{"compound": "monoclinic CrU2Se6", "space_group": "P21/c", "method": "r²SCAN", "volume [Å3/atom]": 23.6}
{"compound": "monoclinic Y6PtSe3S2", "space_group": "C2/m", "method": "r²SCAN", "volume [Å3/atom]": 23.3}
{"compound": "monoclinic RbNaCeO3", "space_group": "P21/m", "method": "r²SCAN", "volume [Å3/atom]": 18.4}
{"compound": "L10 PdZn", "space_group": "P4/mmm", "method": "r²SCAN", "volume [Å3/atom]": 13.9, "measured": "volume = 14.06 Å³/atom (diffraction)"}
{"compound": "rhombohedral K3CePa3Se8", "space_group": "R-3m", "method": "r2SCAN+rVV10", "volume [Å3/atom]": 31.4}
{"compound": "FrNiAsO4", "space_group": "R-3", "method": "r2SCAN+U", "volume [Å3/atom]": 17.2}
{"compound": "monoclinic CrCo", "space_group": "Cm", "method": "r²SCAN", "volume [Å3/atom]": 11.7}
{"compound": "tetragonal Y2MnGa8", "space_group": "P4/mmm", "method": "r²SCAN", "volume [Å3/atom]": 18.5}